* Tl4YAgTe4 [P21/m]: r2SCAN+rVV10 ΔEf -0.63 eV atom⁻¹
* TlMnRhSe3 [R3m]: r²SCAN ΔEf -0.63 eV atom⁻¹
* FeOCl [P4/nmm]: r2SCAN+U+rVV10 ΔEf -1.34 eV atom⁻¹ [experimental value: FeOCl (Pmmn): formation enthalpy -411 kJ/mol (powder, 298.15 K, HCl solution calorimetry)]
* LaAsO₃ [P2₁/m]: r²SCAN ΔEf -2.66 eV atom⁻¹
* Ba2AcNbO6 [R-3]: r²SCAN ΔEf -3.24 eV atom⁻¹
* Mn2VO5 [C2/c]: r2SCAN+U ΔEf -2.20 eV atom⁻¹
* Rb₂LiInF₆ [Fm3̄m]: r²SCAN ΔEf -3.03 eV atom⁻¹
* CaMg2As2 [P-3m1]: r²SCAN ΔEf -1.14 eV atom⁻¹